{"formula": "Ca2IrPd7Al2", "sg": "Pmmm", "xc": "revTPSS", "magnetic moment per atom [μ_B/atom]": 0.00}
{"formula": "TlPO2F2", "sg": "Cmcm", "xc": "r2SCAN+rVV10", "computed band-gap energy [eV]": 4.43}
{"formula": "CaLa3Cu3IO12", "sg": "R-3c", "xc": "a learned potential, on a structure that the potential relaxed and DFT didn't", "V_MLIP (MLIP-relaxed geometry, not DFT-relaxed) [Å3/atom]": 12.24, "energy of formation ΔE_f from a machine-learned interatomic potential at the geometry optimized with that potential rather than DFT [eV per atom]": -2.083, "energy relative to competing phases from a machine-learning potential, on a geometry optimized with the potential but not with DFT [meV atom⁻¹]": 99}
{"formula": "Ba3In2O5Cl2", "sg": "I4/mmm", "xc": "r2SCAN+rVV10", "bulk modulus K [GPa]": 80}
{"formula": "LaB3O6", "sg": "R-3c", "xc": "HSE06", "computed band-gap energy [eV]": 7.19}
{"formula": "Sr3Ce2O6", "sg": "C2/m", "xc": "r2SCAN", "bulk modulus K [GPa]": 80}
{"formula": "Sc2MgN", "sg": "R-3m", "xc": "r2SCAN", "ΔH_f [eV per atom]": -1.07}
{"formula": "CdHSF", "sg": "Pmn21", "xc": "r2SCAN+rVV10", "ΔH_f [eV per atom]": -1.17}
{"formula": "BaSr2AlO4F", "sg": "I4/mcm", "xc": "r2SCAN", "ΔH_f [eV per atom]": -3.36}
{"formula": "Ca2TaRu2", "sg": "I4/mmm", "xc": "r2SCAN", "modulus of rigidity [GPa]": 34, "elastic modulus (E) [GPa]": 87}
{"formula": "NaTiW3Si8N16", "sg": "P-6m2", "xc": "r2SCAN+rVV10", "ρ [g/cc]": 5.51, "signed distance to the hull of all other phases (positive above) [meV atom⁻¹]": 55, "E_coh per atom [eV per atom]": 6.25, "total DOS at the Fermi energy [per eV per atom]": 0.14}
{"formula": "GaAlS3", "sg": "Pnma", "case": "(001) face", "xc": "r2SCAN+rVV10", "ionization energy [eV]": 6.52}
{"formula": "Y3TaN4", "sg": "C2/m", "xc": "r2SCAN", "V/N [Å3/atom]": 13.2}
{"formula": "HfZn4P4", "sg": "P-3m1", "xc": "r2SCAN+rVV10", "magnetic moment per atom [μ_B/atom]": 0.00}
{"formula": "MgZn3O4", "sg": "Cm", "xc": "DD-RSH-CAM with spin-orbit coupling", "computed band-gap energy [eV]": 4.73, "lab value": "MgZn3O4 (alloy, P63mc): band gap 3.83 eV (film, optical absorption)"}
{"formula": "AgPt2SeS2", "sg": "C2/m", "xc": "HSE06", "computed band-gap energy [eV]": 0.59}